With r2SCAN, we obtain for triiron aluminide (space group Immm, No. 71) (remark: doubtful: it relaxed to a cell whose proportions differ from the given one's by over 8%) a V/N of 12.1 Å³/atom.

Calculations on HfTiTaFe (space group Fmmm, No. 69) with PBEsol (remark: doubtful: it relaxed to a cell whose proportions differ from the given one's by over 8%) yield a V/N of 16.0 Å³/atom.

In the lab, WN2 (R-3m) shows a volume of 13.18 Å³/atom (diffraction). Calculations on tungsten dinitride (space group Fm-3m, No. 225) with r2SCAN yield a V/N of 9.8 Å³/atom.

Calculations on Hf4C2AsSe (space group P-6m2, No. 187) with PBEsol yield a V/N of 15.4 Å³/atom.

Calculations on SrCa5SSe3Te2 (space group Cm, No. 8) with r2SCAN yield a V/N of 28.7 Å³/atom.

With SevenNet-0+D3(BJ) (machine-learned potential), we obtain for ZnAl2SiN4 (space group I-42m, No. 121) a V/N of 10.4 Å³/atom.

Calculations on WTaMoRu5 (space group Cm, No. 8) with PET-OMat-S (machine-learned potential) yield a V/N of 14.9 Å³/atom.

Calculations on CsCaI3 (space group R-3c) with PBEsol yield a V/N of 44.3 Å³/atom.

With r2SCAN, we obtain for Nb6Mo6Pb2SiGe (space group R3, No. 146) a V/N of 16.9 Å³/atom.

Experiment gives AgGaTe2 (I-42d) a volume of 29.51 Å³/atom (diffraction). With PBEsol, we obtain for chalcopyrite silver gallium telluride a V/N of 29.8 Å³/atom.

With HSE06+D3, we obtain for CdI2-type vanadium(II) bromide (space group P-3m1, No. 164) (remark: not the ground state) a V/N of 26.6 Å³/atom.

With PBEsol, we obtain for Ru3Co2Ni (space group P3m1, No. 156) a V/N of 12.1 Å³/atom.

With PBEsol, we obtain for Li3AgCu2P2S8 (space group C2, No. 5) a V/N of 18.6 Å³/atom.

In experiments on BaS2 (C2/c), the volume is 29.04 Å³/atom (diffraction). Calculations on barium disulfide (space group C2/c, No. 15) with PET-OMAD-S (machine-learned potential) yield a V/N of 28.4 Å³/atom.

With PBEsol, we obtain for AlVO4 (space group Cmcm) a V/N of 10.8 Å³/atom.

In the lab, CeCoGe3 (I4mm) shows a volume of 18.34 Å³/atom (diffraction). With r2SCAN, we obtain for CeCoGe3 (space group I4mm, No. 107) a V/N of 17.8 Å³/atom.

Calculations on Ga2Al2PSb2As (space group Pmm2, No. 25) with HSE06 yield a V/N of 25.2 Å³/atom.

With r2SCAN, we obtain for SrPd2InSn (space group P4/nmm, No. 129) a V/N of 23.3 Å³/atom.

Calculations on TiCuGa (space group P-62m, No. 189) with r2SCAN+SOC yield a V/N of 14.4 Å³/atom.

Calculations on Ti4NbGe3 (space group I4/mcm) with PET-MAD-S 1.6 (machine-learned potential) yield a V/N of 16.2 Å³/atom.

Calculations on YTaGe (space group P4/nmm, No. 129) with r2SCAN yield a V/N of 21.1 Å³/atom.

Calculations on Nb6CoRh (space group Pm-3, No. 200) with PBEsol yield a V/N of 16.2 Å³/atom.

With HSE06, we obtain for SrB2C2 (space group I4/mcm) a V/N of 11.8 Å³/atom.

Calculations on Mg4La2PdPt (space group Amm2, No. 38) with r2SCAN yield a V/N of 23.6 Å³/atom.

Calculations on Sc4Ta2BC3 (space group P1, No. 1) with HSEsol yield a V/N of 14.6 Å³/atom.

With MACE-MPA-0 (machine-learned potential), we obtain for Pd4Au5 (space group I4/mmm, No. 139) a V/N of 16.9 Å³/atom.

With PET-MAD-S 1.6 (machine-learned potential), we obtain for Sc2LiAgHf2Se8 (space group Imm2, No. 44) a V/N of 24.6 Å³/atom.

With EAM (force field), we obtain for Cu5AgAl9 (space group C2, No. 5) a V/N of 15.2 Å³/atom.

With PBEsol, we obtain for Mg4Rh2SnGe (space group P-6m2) a V/N of 18.1 Å³/atom.

With PET-OMat-S (machine-learned potential), we obtain for Zn2Hg2SSeTe2 (space group Pmm2) a V/N of 29.0 Å³/atom.

With PBEsol, we obtain for Sr6Ca6SnSi5 (space group P-6, No. 174) a V/N of 30.1 Å³/atom.

Calculations on Al12Si (space group Im-3, No. 204) with r2SCAN+D3(BJ) yield a V/N of 16.2 Å³/atom.